Compound; Symmetry; Case; Method; V/N [A^3/atom]; experimental value
α-Si3N4; -; +1.6% uniaxial strain along [0001]; DFT-PBEsol; 10.6; unstrained Si3N4 (P31c): volume 10.49 Å³/atom (diffraction)
W4N3; I4/mmm, no. 139; at 4 GPa; DFT-PBEsol; 10.8; -
IrNiSi2; Pmn2_1, no. 31; +1.5% biaxial strain in the (001) plane; DFT-PBEsol; 13.4; -
InGaP2; Pmn2_1, no. 31; Pm order with 50% unlike pairs; SevenNet-0+D3(BJ) (machine-learned potential); 22.6; -
TaCu; R-3m, no. 166; +2.25% biaxial strain in the (0001) plane; DFT-PBEsol; 15.5; -
Si5C4Ge; Imm2, no. 44; -0.75% biaxial strain in the (001) plane; DFT (r2SCAN); 11.8; -
SnSi7; P3m1; +2% biaxial strain in the (0001) plane; GFN1-xTB (tight binding); 23.8; -
AgInAsCl; P3m1, no. 156; -; PET-MAD-S 1.6 (machine-learned potential); 28.0; -